1. cubic NbIr3 (Pm-3m, #221): PBEsol, Reuss's bound at 300 K Reuss bulk modulus at 300 K by PBEsol 337 GPa
2. tetragonal DyCd2In (P4/mmm, #123): PBEsol, Reuss's bound at 300 K Reuss bulk modulus at 300 K by PBEsol 61.9 GPa
3. tetragonal PrRhAs (I41md, #109): PBEsol, Reuss's bound at 300 K Reuss bulk modulus at 300 K by PBEsol 115 GPa
4. rock-salt YbS (Fm-3m): PBEsol, Reuss's bound at 300 K Reuss bulk modulus at 300 K by PBEsol 68.2 GPa; vs measured: bulk modulus = 72 GPa
5. CsCl-type LuPd: PBEsol, Reuss's bound at 300 K Reuss bulk modulus at 300 K by PBEsol 107.4 GPa
6. rhombohedral PrCoO3 (R-3c, #167): PBEsol, Reuss's bound at 300 K Reuss bulk modulus at 300 K by PBEsol 197.7 GPa; vs measured: PrCoO3 (Pnma): bulk modulus = 168 GPa (295 K, lattice parameters under high pressure)
7. PmTmMg2 (Fm-3m): PBEsol, Reuss's bound at 300 K Reuss bulk modulus at 300 K by PBEsol 41 GPa
8. orthorhombic Nb5B3C (Cmcm, #63): PBEsol, Reuss's bound at 300 K Reuss bulk modulus at 300 K by PBEsol 255.5 GPa
9. Ti3Mo2Si3C (P63/mcm): PBEsol, Reuss's bound at 300 K Reuss bulk modulus at 300 K by PBEsol 198.1 GPa
10. cubic BaPd4Ge12 (Im-3, #204): PBEsol, Reuss's bound at 300 K Reuss bulk modulus at 300 K by PBEsol 94.3 GPa
11. tetragonal ordered Ga0.5Al0.5Sb (P-4m2, #115): PBEsol, Reuss's bound at 300 K Reuss bulk modulus at 300 K by PBEsol 51.5 GPa
12. rhombohedral Zr3Nb6Ge2C7 (R-3m, #166): PBEsol, Reuss's bound at 300 K Reuss bulk modulus at 300 K by PBEsol 224.9 GPa
13. ThTiO4 (I41/amd): PBEsol, Reuss's bound at 300 K Reuss bulk modulus at 300 K by PBEsol 158 GPa
14. V-phase Sc2AlSi2: PBEsol, Reuss's bound at 300 K Reuss bulk modulus at 300 K by PBEsol 103 GPa
15. cubic NaZr3N4 (Pm-3m, #221): PBEsol, Reuss's bound at 300 K Reuss bulk modulus at 300 K by PBEsol 223.1 GPa
16. tetragonal ZrCuSiP (P4/nmm, #129): PBEsol, Reuss's bound at 300 K Reuss bulk modulus at 300 K by PBEsol 146 GPa
17. tetragonal Dy2BiN (P4/nmm, #129): PBEsol, Reuss's bound at 300 K Reuss bulk modulus at 300 K by PBEsol 72.2 GPa
18. Ti2SnC MAX phase (P63/mmc): PBEsol, Reuss's bound at 300 K Reuss bulk modulus at 300 K by PBEsol 141.1 GPa; vs measured: bulk modulus = 152 GPa (MAX phase)
19. Ca3ErGa2 (Pmc21): PBEsol, Reuss's bound at 300 K Reuss bulk modulus at 300 K by PBEsol 31.4 GPa
20. orthorhombic NdRu2BeC (Cmcm, #63): PBEsol, Reuss's bound at 300 K Reuss bulk modulus at 300 K by PBEsol 170 GPa
21. B2 ScCd: PBEsol, Reuss's bound at 300 K Reuss bulk modulus at 300 K by PBEsol 72 GPa
22. orthorhombic ordered Hf0.5Zr0.5 (Pnma, #62): PBEsol, Reuss's bound at 300 K Reuss bulk modulus at 300 K by PBEsol 104 GPa
23. monoclinic MnWO4 (P2/c, #13): PBEsol, Reuss's bound at 300 K Reuss bulk modulus at 300 K by PBEsol 126.1 GPa; vs measured: bulk modulus = 131 GPa (single crystal, high-pressure single-crystal diffraction of Macavei and Schulz)
24. cubic perovskite CaPdH3: PBEsol, Reuss's bound at 300 K Reuss bulk modulus at 300 K by PBEsol 90 GPa
25. tetragonal ScNiC2 (P4/nmm, #129): PBEsol, Reuss's bound at 300 K Reuss bulk modulus at 300 K by PBEsol 190 GPa
26. hexagonal CaCdGe (P-62m, #189): PBEsol, Reuss's bound at 300 K Reuss bulk modulus at 300 K by PBEsol 52 GPa